DFT results

ordered Ba0.2Sr0.8O [R-3m] by HSE -> calculated band gap 4.38 eV
La10Cu7O22 [Cmmm] by r²SCAN+U+rVV10 -> calculated band gap 0.76 eV
ordered Mg0.75Hg0.25Te [I-42m] by HSE -> calculated band gap 2.30 eV
Pb5Hf4ZrO15 [R-3] by HSE -> calculated band gap 3.93 eV
CsCuThTe3 [Cmcm] by HSE -> calculated band gap 1.80 eV
Hf3CoIrCuInSb2 [P3m1] by HSE -> calculated band gap 1.02 eV
Sr15Sn(CN2)16 [R3m] by B3LYP -> calculated band gap 4.28 eV
RbBiO3 [R-3] by HSE -> calculated band gap 2.67 eV
TiSn3O5 [Pmc21] by r²SCAN -> calculated band gap 1.74 eV
Sr29La2O32 [I4/mmm] by HSE -> calculated band gap 4.14 eV
Gd2W3O12 (gadolinium tungstate) [Pbcn] by HSE -> calculated band gap 6.19 eV
Mg6PdTe35O78 [P1] by r²SCAN -> calculated band gap 0.58 eV
Ca3HgZn2Al10Te20 [P1] by G0W0 with spin-orbit coupling -> calculated band gap 2.58 eV
Cs4MgO3 [P-1] by HSE -> calculated band gap 2.63 eV
BN (boron nitride) [Fmm2] by HSE -> calculated band gap 4.75 eV; vs measured: BN (h-BN, P63/mmc): band gap 6.1 eV
Y7Sc4ReN12 [P3m1] by r²SCANh -> calculated band gap 0.00 eV
ThTe4 [P4/nbm] by r²SCANh -> calculated band gap 1.30 eV
CdSiAs2 (cadmium silicon diarsenide) [Pna21] by HSE06 with spin-orbit coupling -> calculated band gap 1.50 eV; vs measured: CdSiAs2 (I-42d): band gap 1.55 eV
Ca16Si3BiSbTe7 [P1] by r²SCAN -> calculated band gap 1.33 eV
InGaTe3 [Cc] by HSE -> calculated band gap 1.35 eV
SiC (carborundum) [Cmc21] by HSE -> calculated band gap 3.21 eV; vs measured: SiC (α, P63mc): band gap 2.99 eV (300 K, indirect)
NaSc3O5 [C2/m] by r²SCAN+rVV10 -> calculated band gap 3.23 eV
ScTa3C4 [R-3m] by GGA-PBEsol -> calculated band gap 0.00 eV
Lu3Au3Sb4 [I-43d] by HSE -> calculated band gap 0.98 eV